{"compound": "Al2GaIn3Sb6", "space_group": "Cm", "method": "DFT-PBEsol", "volume [Å³ per atom]": 31.8}
{"compound": "WP2", "space_group": "C2/m", "system": "-1.5% uniaxial strain along [100]", "method": "PET-OMat-S (machine-learned potential)", "volume [Å³ per atom]": 14.8, "expt.": "unstrained WP2 (C2/m): volume = 14.60 Å³/atom (diffraction)"}
{"compound": "ordered Hg0.5Zn0.5Se", "space_group": "P3m1", "system": "+0.8% biaxial strain in the (10-10) plane", "method": "AM05", "remark": "doubtful: the gap is so narrow that the bands may be crossed or inverted", "computed band gap [eV]": 0.02}
{"compound": "beta-MnO2", "method": "DFT-PBEsol", "lattice constant a [Å]": 4.389, "lattice constant c [Å]": 2.846, "density [g/cm³]": 5.267, "mean distance to the nearest neighbour [Å]": 1.874, "shortest distance from Mn to its first shell of neighbours [Å]": 1.874, "longest distance from Mn to its first shell of neighbours [Å]": 1.884, "expt.": "a = 4.41, c = 2.88 Å (rutile type, X-ray diffraction), density = 4.9 g/cm³ (polianite)"}
{"compound": "Al2O6SrZr", "space_group": "R32", "method": "DFT-PBE", "computed smallest direct gap [eV]": 3.596}
{"compound": "GeO6Si2", "space_group": "C222", "system": "+1% uniaxial strain along [100]", "method": "rigid-ion Morse (force field)", "energy relative to the unstrained cell [meV/atom]": 0.551, "uniaxial stress, positive in tension [GPa]": 1.190}
{"compound": "Ba3NbO7Rh", "space_group": "I4mm", "system": "+2.4% biaxial strain in the (100) plane", "method": "MACE-MPA-0 (machine-learned potential)", "volume [Å³ per atom]": 16.1}
{"compound": "CdI2-type I2Mg", "space_group": "P-3m1", "system": "+1.12% shear strain between [1-100] and [11-20]", "method": "PBE+D3(BJ)", "computed smallest direct gap [eV]": 3.750}
{"compound": "SrTiO3", "space_group": "R3m", "system": "+2.25% biaxial strain in the (11-20) plane, other dimensions held", "method": "rev-vdW-DF2", "mean in-plane stress, positive in tension [GPa]": 6.703}
{"compound": "Ni3PbS2Sn", "space_group": "R-3m", "system": "+2% biaxial strain in the (0001) plane", "method": "DFT-PBE", "density of states within about 0.2 eV of the Fermi level [states/eV per atom]": 0.508, "energy relative to the unstrained cell [meV/atom]": 3.879, "mean in-plane stress, positive in tension [GPa]": 1.768}
{"compound": "As3GaIn2", "space_group": "Imm2", "method": "DFT-PBEsol", "volume [Å³ per atom]": 26.2}
{"compound": "Ba2F6OTi", "space_group": "Cc", "method": "DFT-PBEsol", "volume [Å³ per atom]": 15.2, "expt.": "volume = 15.49 Å³/atom (diffraction)"}
{"compound": "ordered SnS0.25Se1.75", "space_group": "C2", "method": "SevenNet-l3i5 (machine-learned potential)", "bulk modulus [GPa]": 12}
{"compound": "CuAu-I ordered In0.5Ga0.5As", "system": "+0.8% biaxial strain in the (001) plane", "method": "DFT (LDA)", "lowest optical phonon at the zone centre (negative if imaginary) [cm⁻¹]": 56.73}
{"compound": "TiCuW2", "space_group": "R3m", "method": "DFT-PBE", "density of states within about 0.2 eV of the Fermi level [states/eV per atom]": 1.069}
{"compound": "MgCd3Te4", "space_group": "Cm", "system": "+2.4% biaxial strain in the (010) plane, other dimensions held", "method": "DFT-PBEsol", "energy relative to the unstrained cell [meV/atom]": 9.886, "mean in-plane stress, positive in tension [GPa]": 1.981}
{"compound": "Hf3ZrSe8", "space_group": "C2/m", "system": "-2.4% biaxial strain in the (100) plane", "method": "PBE+D3(BJ)", "volume [Å³ per atom]": 23.3}
{"compound": "Al2CaIn2", "space_group": "Imm2", "method": "DFT (LDA)", "formation energy [eV per atom]": -0.21}
{"compound": "ordered AlP0.75As0.25", "space_group": "R3m", "method": "PET-OMAD-S (machine-learned potential)", "volume [Å³ per atom]": 21.0}
{"compound": "TiAl", "space_group": "P4/nmm", "method": "DFT (LDA)", "remark": "without LO-TO splitting", "highest zone-center phonon frequency [cm⁻¹]": 282}
{"compound": "Ge3S5Se", "system": "2D sheet, on the lattice of Sn3S5Se", "method": "DFT-PBE", "remark": "doubtful", "electron affinity [eV]": 5.94}
{"compound": "HfSiO4", "space_group": "Cmmm", "method": "GW (G0W0 from PBE)", "computed band gap [eV]": 3.82, "expt.": "HfSiO4 (amorphous): band gap = 6.0 eV"}
{"compound": "dhcp Al", "system": "started as P63/mmc", "method": "DFT-r2SCAN", "volume [Å³ per atom]": 15.9, "expt.": "Al (Fm-3m): volume = 16.41 Å³/atom (diffraction)"}
{"compound": "N2TaW", "space_group": "P-3m1", "method": "DFT-PBE", "computed band gap [eV]": 0.00}